Calculated properties

r²SCAN gives ZrTi6PtSi8 (Pm) an average volume per atom of 15.2 Å3/atom.

PBE+D3(BJ) gives Mo4SSe5Te2 (P3m1) (P3m1 site ordering, fraction of unlike pairs = 4%) an average volume per atom of 20.4 Å3/atom.

PET-OMat-S (machine-learned potential) predicts that diamond-cubic Sn has an average volume per atom of 36.8 Å3/atom. When it is measured, the volume is 34.19 Å³/atom (diffraction).

PET-MAD-S 1.6 (machine-learned potential) predicts that CsSnClI2 (Pmmm) (-1.5% uniaxial strain parallel to [010]) has an average volume per atom of 41.9 Å3/atom.

PBE gives MgZnO2 (R3m) ((0001) in-plane biaxial strain of +1.5%) an average volume per atom of 12.5 Å3/atom.

PBEsol gives Al2ZrO5 (Cmcm) ((001) in-plane biaxial strain of +3%) an average volume per atom of 11.5 Å3/atom.

PBEsol predicts that V2NbCN2 (Immm) has an average volume per atom of 9.3 Å3/atom.

PBE gives tetragonal PbTiO3 (P4mm) (remark: doubtful: it relaxed to a cell whose proportions differ from the given one's by over 8%) an average volume per atom of 14.0 Å3/atom. Experimentally, it has a volume of 12.68 Å³/atom (298 K, diffraction).

LDA gives LiPbAlBi2 (Pmmm) an average volume per atom of 29.8 Å3/atom.

GFN1-xTB (tight binding) gives Si3Ge2Sn (P3m1) (+1.5% uniaxial strain parallel to [1-100]) an average volume per atom of 24.4 Å3/atom.

r2SCAN+rVV10 gives Ge2SbInTe5 (P3m1) an average volume per atom of 29.5 Å3/atom.

r²SCAN predicts that A7 Sb ((0001) in-plane biaxial strain of +1%) has an average volume per atom of 31.7 Å3/atom. In experiments on unstrained Sb (R-3m), the volume is 30.20 Å³/atom (diffraction).

SevenNet-0 (machine-learned potential) gives HfZrS4 (I-4m2) (P = 5 GPa) an average volume per atom of 21.4 Å3/atom.

PBEsol gives Li2CdSiSe4 (I-4) (+2.4% biaxial strain in the (001) plane) an average volume per atom of 24.3 Å3/atom.

MACE-MPA-0+D3(BJ) (machine-learned potential) predicts that Hf5SiN8 (R-3m) (P = 10 GPa) has an average volume per atom of 11.7 Å3/atom.

r²SCAN predicts that Sn3SiO8 (P2/m) (P = 10 GPa) has an average volume per atom of 10.6 Å3/atom.

PBE predicts that ferroelectric orthorhombic HfO2 ((001) in-plane biaxial strain of +1%) has an average volume per atom of 11.4 Å3/atom. Experiment gives unstrained HfO2 (P21/c) a volume of 11.53 Å³/atom (diffraction).

PBE+U predicts that Rb4CoVO6 (Amm2) has an average volume per atom of 17.7 Å3/atom.

PET-OMat-S (machine-learned potential) gives La2NiSiS6 (P4/mmm) an average volume per atom of 19.3 Å3/atom.

PET-OMat-S (machine-learned potential) predicts that CoNi2Si6 (P-3m1) has an average volume per atom of 13.1 Å3/atom.

PBEsol predicts that GeSi3 (P-4m2) ((100) in-plane biaxial strain of +2.4%) has an average volume per atom of 21.4 Å3/atom.

SevenNet-0+D3(BJ) (machine-learned potential) predicts that Sn2GeSe6 (P-31m) (P = 3 GPa) has an average volume per atom of 22.8 Å3/atom.

PBEsol gives AgSeVO5 (Pbcm) (-1.5% biaxial strain in the (100) plane) an average volume per atom of 13.2 Å3/atom.

PBE gives Sc2InN3 (Immm) (P = 6 GPa) an average volume per atom of 11.7 Å3/atom.

MACE-MPA-0 (machine-learned potential) gives Ba2AsNbO6 (P4/mmm) an average volume per atom of 14.7 Å3/atom.

PET-MAD-S 1.6 (machine-learned potential) predicts that SrSeO3 (P2_1/m) has an average volume per atom of 15.3 Å3/atom. In the lab, SrSeO3 (P21/m) shows a volume of 15.29 Å³/atom (295 K, diffraction).

PBEsol predicts that CdPtAgGa (F-43m) has an average volume per atom of 16.4 Å3/atom.

PBE gives HfZr2NbO8 (Pmm2) (-1.6% uniaxial strain parallel to [001]) an average volume per atom of 11.1 Å3/atom.

PBEsol predicts that AuCuGa2O4 (P-6m2) has an average volume per atom of 11.5 Å3/atom.

LDA gives WMo3Te8 (P-6m2) an average volume per atom of 24.2 Å3/atom.

PET-OMAD-S (machine-learned potential) gives HgInGaTe4 (I-4) an average volume per atom of 33.2 Å3/atom.

SevenNet-l3i5 (machine-learned potential) gives BaSrHfZrO6 (F-43m) ((001) in-plane biaxial strain of -1%) an average volume per atom of 14.6 Å3/atom.